DFT results

Calculations on W3Ir in Pm-3n (on the lattice of Cr3Ir) with DFT-r2SCAN (remark: without LO-TO splitting) yield a highest-frequency Γ mode without LO–TO splitting of 403 cm-1.
In experiments on ZnTe (F-43m) at ambient pressure, the highest zone-centre phonon is 176.8 cm⁻¹ (inelastic neutron scattering at room temperature). With CHGNet 0.3.0+D3(BJ) (machine-learned potential), we obtain for zinc telluride in P6_3mc, no. 186 (under 4 GPa) (remark: without LO-TO splitting) a highest-frequency Γ mode without LO–TO splitting of 201 cm-1.